When the (1 0 0) facet of RuTa$_{8}$ in I4/mmm, #139 (9.7 Å thick film) is calculated with HSE, the work function φ is 3.90 eV.
We ran MACE-MPA-0 (machine-learned potential) on ordered In$_{0.8}$Ga$_{0.2}$As in I$\bar{4}$m2, #119 (remark: without LO-TO splitting) and found that its highest phonon wavenumber at q = 0 (without LO–TO splitting) is 227 cm^-1. When In0.8Ga0.2As (alloy, F-43m) is measured, the highest zone-centre phonon is 250 cm⁻¹ (far-infrared reflectivity).